Calculated properties

LAK run on RuCoNiGe6 (C2/c) finished: calculated band gap = 0.0 eV
PW91 run on Nb2SnS (Imm2) finished: calculated band gap = 0.0 eV
DFT (r2SCAN) run on ordered Ge0.5Sn0.5Se2, nanosheet, on the lattice of ZrSnSe4 finished: calculated band gap = 0.4 eV
HSE06@PBE run on ZrSn2N4 (Pm) finished: calculated band gap = 1.7 eV
WC run on SnHgSeTe (Pmm2), -3% uniaxial strain along [001], other dimensions held finished: calculated band gap = 0.0 eV
DFT (PBEsol) run on BeZn3Se4 (R3m), on the lattice of BeZn3S4 finished: calculated band gap = 2.0 eV
PBE+U run on β-Zn2V2O7 (C2/m), +3% biaxial strain in the (010) plane finished: calculated band gap = 2.3 eV
PBE0 run on ordered Si0.5Sn0.25Ge0.25 (P31m) (remark: doubtful: the step to a band edge, which was taken from another method's bands, may not hold here) finished: calculated band gap = 1.5 eV
PBE+D3(BJ) run on 6H-CdI2 (P-3m1) finished: calculated band gap = 2.2 eV; vs measured: CdI2 (hexagonal): band gap 3.47 eV
DFT (PBE) run on SrPbP (P-6m2), at 6 GPa finished: calculated band gap = 0.0 eV
revPBE run on ScHf2TaO8 (I-4) finished: calculated band gap = 3.8 eV
HSE06@PBE run on B2O3-I finished: calculated band gap = 8.5 eV; vs measured: band gap 9.0 eV (α, hexagonal)
B3LYP run on ordered CaSe0.25Te0.75 (P-4m2) finished: calculated band gap = 3.8 eV
HSE06@PBE run on RbKMg2F6 (Fm-3m) finished: calculated band gap = 9.1 eV
DFT-LDA run on ordered Hf0.2Zr0.8N (I4/m), -0.5% uniaxial strain along [001] finished: calculated band gap = 0.0 eV
GW (G0W0@PBE) run on ordered InP0.5As0.5 (P-4m2) finished: calculated band gap = 0.6 eV
DFT (PBE) run on ordered Ga0.875Al0.125N (Cm), -1% uniaxial strain along [010] finished: calculated band gap = 2.0 eV
DFT (PBEsol) run on stannite-type Cu2HgSiTe4, -3.6% biaxial strain in the (001) plane (remark: doubtful: the gap is so narrow that the bands may be crossed or inverted) finished: calculated band gap = 0.1 eV
DFT (PBEsol) run on paraelectric LiNbO3 (R-3c), -3% biaxial strain in the (0001) plane finished: calculated band gap = 2.6 eV; vs measured: unstrained LiNbO3 (phase not stated): band gap 4.19 eV (6 K, indirect, optical absorption)
HSE06@PBE run on Au8O3S (P-42m), +1.6% biaxial strain in the (001) plane, other dimensions held finished: calculated band gap = 1.4 eV
DFT (PBEsol) run on NbOBrI, nanosheet, -0.75% biaxial strain in its plane finished: calculated band gap = 0.7 eV
DFT (PBE) run on Zn6S5Se (P-4m2), +4.5% uniaxial strain along [110] finished: calculated band gap = 1.9 eV
HSE06@PBE run on Sr2HfSnO6 (P4/mmm), at 4 GPa finished: calculated band gap = 4.4 eV
DFT (PBEsol) run on BaSr2Ti3O9 (Cmmm), +2% biaxial strain in the (001) plane finished: calculated band gap = 1.7 eV
DFT-LDA run on ordered GaP0.25As0.75 (P3m1), on the lattice of In4PAs3 finished: calculated band gap = 0.0 eV; vs measured: GaP0.25As0.75 (alloy, F-43m): band gap 1.72 eV (film, photoluminescence)
DFT (r2SCAN) run on Li2BiNbSe6 (P4/m), at 2 GPa finished: calculated band gap = 0.0 eV
HSE06@PBE run on NaYSi2O6 (P4/mmm), at 4 GPa finished: calculated band gap = 6.3 eV
GLLB-SC run on tetragonal CaTiO3 perovskite, +1.2% biaxial strain in the (001) plane finished: calculated band gap = 4.3 eV; vs measured: unstrained CaTiO3 (Pnma): band gap 3.4 eV (single crystal)
PBE0 run on InGaPAs (Cm) finished: calculated band gap = 1.7 eV
r2SCAN+rVV10 run on LiTi3O6 (P-3m1) finished: calculated band gap = 0.0 eV
revPBE+D3(BJ) run on SnO (Pmn2_1) (remark: doubtful: it relaxed to a cell whose proportions differ from the given one's by over 8%) finished: calculated band gap = 1.2 eV; vs measured: SnO (P4/nmm): band gap 0.7 eV
DFT (PBE) run on rocksalt TaC, +0.75% uniaxial strain along [111] finished: calculated band gap = 0.0 eV